Crystal & Symmetry & Functional & Volume [Å³ per atom] & measured \\
\hline
Lu2Sn2O7 & Fd-3m & hybrid DFT (HSE06) & 12.4 & - \\
LiKTe & P4/nmm & DFT (r2SCAN) & 30.1 & volume 30.12 Å³/atom (diffraction) \\
ZnCo$_4$Si$_3$ & R3 & DFT (r2SCAN) & 11.0 & - \\
Y$_6$C$_3$Te$_2$ & C2/m & rev-vdW-DF2 & 23.1 & - \\
In$_2$Mg$_3$Se$_6$ & R3 & r²SCAN+rVV10 & 27.7 & - \\
Cu$_2$GeTe$_2$S & Imm2 & DFT (r2SCAN) & 23.8 & - \\
Ga$_2$MgSiN$_4$ & I-42m & r²SCAN+rVV10 & 10.9 & - \\
TmAgTe₂ & P3m1, No. 156 & DFT (r2SCAN) & 31.2 & - \\
GaCdAsS & Pca2$_1$ & HSE06+D3 & 23.1 & - \\
Nd$_{2}$PbO & #129 & hybrid DFT (HSE06) & 25.1 & - \\
TiRhLiO$_4$ & Imma & hybrid DFT (HSE06) & 10.5 & - \\
pyrite-type MgSe$_2$ & - & DFT (r2SCAN) & 22.6 & - \\